Calculated properties

NiZr3Si3 [C2/m] was studied in DFT-r2SCAN, where its atomic volume equals 16.5 Å^3/atom.
Within DFT-r2SCAN, AuLi2P [Cmcm] is found to have an atomic volume of 16.7 Å^3/atom.
CrNaOF2 [C2/c] was studied in DFT-HSE06, where its calculated E_g (direct) equals 2.95 eV.
Within DFT-r2SCAN, IrCo2NbH [P42/mmc] is found to have a calculated band gap of 0.00 eV.
ferroelectric RbH2PO4 [Fdd2] was studied in r²SCAN+rVV10, where its enthalpy of formation equals -1.99 eV/atom. Experimentally, RbH2PO4 (I-42d) has a formation enthalpy of -1569.7 kJ/mol (298 K).
Within DFT-r2SCAN, BaMnAs2 [Amm2] is found to have a net spin moment of 0.00 Bohr magnetons per atom.
ZnHg3Cl4 [P-1] was studied in r²SCAN+D4, where its net spin moment equals 0.00 Bohr magnetons per atom.
Within r²SCAN+rVV10, Bi4Se3S3 [P21/m] is found to have a volumetric mass density of 7.30 g/cm^3, an E_hull (compound itself excluded from the hull) of 11 meV per atom and a cohesion energy of 3.19 eV/atom.
Within DFT-r2SCAN, NiBe5N3 [P-6m2] is found to have an enthalpy of formation of -0.82 eV/atom.
Within DFT-PBE, RhNi2 [Immm] is found to have an atomic volume of 12.2 Å^3/atom.
FeLiF4 [P-1] was studied in r²SCAN+U, where its atomic volume equals 11.1 Å^3/atom.
Within DFT-PBE, GdHS [P63/mmc] is found to have an enthalpy of formation of -1.54 eV/atom.
Within r²SCAN+rVV10, TaPO2N2 [I41md] is found to have an atomic volume of 10.2 Å^3/atom.
Within DFT-HSE06, TeO2 [Fdd2] is found to have a calculated E_g (direct) of 5.18 eV. When TeO2 (alpha-TeO2 (paratellurite), P41212) is measured, the smallest direct gap is 3.79 eV (powder, diffuse reflectance spectroscopy).
Within DFT-r2SCAN, Ac2Cu2O5 [Cmcm] is found to have a highest magnetic moment on any atom of 0.47 μB, a saturation magnetic polarisation J_s of 0.00 T and an E(lowest non-FM order) − E(FM) of -53 meV per magnetic atom.
VSCl [I41md] was studied in DFT-r2SCAN, where its net spin moment equals 0.67 Bohr magnetons per atom.